Computed values

ordered Sn$_{0.5}$Ge$_{0.5}$Se$_{1.25}$S$_{0.75}$, ultrathin sheet, +2.4% biaxial strain in its plane
functional: HSE06@PBE
calculated lowest direct bandgap: 1.168 eV

IrCuAl (F-43m)
functional: MS2
electronic DOS in a window of about ±0.2 eV centered on the Fermi energy: 0.448 states/eV per atom
Fermi velocity averaged over the Fermi surface: 4.977 10⁵ m/s

CoPtAl$_{2}$ (P4/mmm)
functional: BLYP
magnetic moment: 0.18 μB per atom

ordered Mg$_{0.75}$Hg$_{0.25}$S$_{0.5}$Se$_{0.5}$ (Cm), on the lattice of Cd3HgS2Se2
functional: DFT-PBEsol
calculated energy band gap: 1.02 eV

ZrSiTe (P4/nmm)
functional: MACE-MPA-0 (machine-learned potential)
Hill-averaged shear modulus G$_{H}$: 18.85 GPa
E$_{VRH}$: 48.77 GPa
C11: 141.9 GPa
C12: 37.77 GPa
C13: 12.22 GPa
C33: 34.61 GPa

Zr3CN2 (C2/m)
functional: DFT (r2SCAN)
electronic DOS in a window of about ±0.4 eV centered on the Fermi energy: 0.268 states/eV per atom

ordered InTe$_{0.5}$Se$_{0.5}$ (R3m)
functional: DFT (LDA)
lowest optical-branch frequency at the BZ center (negative for an imaginary mode): 35.96 cm-1

Ni$_{2}$Cu$_{5}$ (C2/m), +1.2% biaxial strain in the (001) plane
functional: CHGNet 0.3.0 (machine-learned potential)
atomic volume: 11.5 Å³/atom

Mo$_{2}$N (R$\bar{3}$m)
functional: DFT-PBE
unit-cell edge length a: 2.901 angstrom
unit cell dimension c: 14.95 angstrom
ρ$_{calc}$: 9.419 g/cm^3
mean nearest-neighbor separation: 2.150 angstrom
shortest center-to-vertex distance in the N coordination polyhedron: 2.150 angstrom
d$_{max}$ from N to its first coordination shell: 2.150 angstrom
experiment: Mo2N (fcc, Fm-3m): density = 9.46 g/cm³

Cd$_{5}$HgSe$_{5}$Te (P3m1)
functional: Stillinger-Weber (force field)
remark: without LO-TO splitting
ω$_{max}$(Γ): 254 cm-1

Co$_{2}$NiZn$_{7}$O$_{10}$ (P3m1)
functional: PBE+U
unit-cell edge length a: 3.274 angstrom
unit cell dimension c: 26.65 angstrom

LiMn$_{3}$Ni$_{2}$O$_{8}$ (Imm2)
functional: PBE+U
magnetic moment: 1.00 μB per atom

AuAlHf$_{2}$O$_{6}$ (Pmm2), at 5 GPa
functional: DFT-PBEsol
unit-cell edge length a: 3.514 angstrom
b lattice parameter: 8.894 angstrom
ρ$_{calc}$: 8.972 g/cm^3
mean nearest-neighbor separation: 1.961 angstrom

fcc Cu
functional: revPBE
atomic volume: 12.3 Å³/atom
experiment: volume = 11.60 Å³/atom (diffraction)

ordered NbW$_{0.5}$Mo$_{0.5}$S$_{4}$ (Cm), -1.5% uniaxial strain along [001]
functional: PBE+D3(BJ)
atomic volume: 17.8 Å³/atom

HfSSe (P3m1), +3.6% shear strain between [11-20] and [1-100]
functional: PBE+D3(BJ)
remark: doubtful: the gap is so narrow that the bands may be crossed or inverted
calculated lowest direct bandgap: 0.721 eV